Calculations on CoGe4 (Ccce) with DFT-PBEsol yield a bulk modulus of 93 GPa.
Calculations on BaSrScTaO6 (Cm) with DFT (LDA) yield a mean electron mass of 0.61 electron masses.
Calculations on SnTaBa2O6 (P4/mmm) (-1.5% uniaxial strain parallel to [110]) with HISS yield a volume of 14 Å³ per atom.
Calculations on AlGa4N2As3 (R3m) (+1% biaxial strain parallel to (0001), zero out-of-plane strain) with DFT-HSE06 yield a density of states within about 0.2 eV of the Fermi level of 0.071 states/eV per atom, an energy relative to the unstrained cell of 2.275 meV/atom and a mean in-plane stress, positive in tension of 1.993 GPa.
With DFT-PBEsol, we obtain for HfSiC2 (Pmc21) (remark: doubtful: the gap is so narrow that the bands may be inverted) a hole mass (harmonic mean over directions) of 0.443 m_e.
With LDA (VWN), we obtain for AgAlO2 (P63/mmc) a calculated smallest direct gap of 2.515 eV.
With HSEsol, we obtain for Ga2Fe (Fm-3m) (remark: not the ground state; doubtful) a density of states within about 0.4 eV of the Fermi level of 0.526 states/eV per atom, a shear modulus (Hill average) of 47.18 GPa, a Young's modulus (Hill average) of 127.2 GPa, a highest zone-centre vibration of the computed cell of 274.7 cm⁻¹, a Poisson's ratio (Hill average) of 0.348 and a longitudinal speed of sound in a polycrystal of 5.176 km/s.
Calculations on W2TiTa (P2/m) with DFT-HSE06 yield a calculated band gap of 0.0 eV.
With PBEsol+SOC, we obtain for CoGe (Pnma) a calculated band gap of 0.0 eV. Measurements on CoGe (P213) find a band gap of 0 eV (metallic, no gap).
Calculations on Zn2NbMg (Fm-3m) with DFT-HSE06 (remark: without LO-TO splitting) yield a top optical phonon of 265 cm⁻¹.
With LC-ωPBE, we obtain for SnHfCd2O6 (R3) (biaxially strained by -3% in the (0001) plane) a calculated smallest direct gap of 9.288 eV.
With DFT-HSE06, we obtain for Ga5ScN6 (P-4m2) a calculated band gap of 3.0 eV.
Calculations on B3N2P (C222) with DFT-PBEsol yield a calculated band gap of 1.2 eV.
Calculations on Mg4GeSe5 (I4/m) with DFT-HSE06 yield a mean electron mass of 0.15 electron masses.
Calculations on Pt5CdP (P4/mmm) with vdW-DF3-opt1 yield a volume of 16 Å³ per atom.
With HSE06+D3(BJ), we obtain for ordered In0.125Ga0.875Se0.75S0.25 (P3m1) a volume of 23 Å³ per atom.
Calculations on ordered Ba2NBr0.5I0.5 (R-3m) with BEEF-vdW yield a volume of 32 Å³ per atom.
With BEEF-vdW, we obtain for SnPbSe2 (P4/mmm) (biaxially strained by +0.8% in the (001) plane) an energy relative to the unstrained cell of 1.305 meV/atom and a mean in-plane stress, positive in tension of 0.884 GPa.
With DFT-r2SCAN, we obtain for Zr2InAl (I-4m2) a volume of 21 Å³ per atom.
Calculations on ordered Sc2P0.5As0.5Bi (P2/m) with PET-OMat-S (machine-learned potential) yield a bulk modulus of 71 GPa.
Calculations on PtPdTe2O6 (P-1) with mTASK yield a mean electron mass of 1.08 electron masses.
With DFT-r2SCAN, we obtain for PdTl2F6 (Fm-3m) (remark: doubtful: two programs disagree under PBEsol) a static permittivity of 13.
Calculations on TaLaBa2O6 (R-3) (+2.4% strain along the [1-100] axis, no transverse cell relaxation) with DFT-HSE06 yield a lowest optical phonon at the zone centre (negative if imaginary) of 39.61 cm⁻¹.
With DFT-r2SCAN, we obtain for ZnSc2SnN4 (I-4) (on the lattice of ZnAl2SnN4) a mean distance to the nearest neighbour of 1.952 Å and a mean distance from the Sc site to its 4 nearest neighbours of 1.988 Å.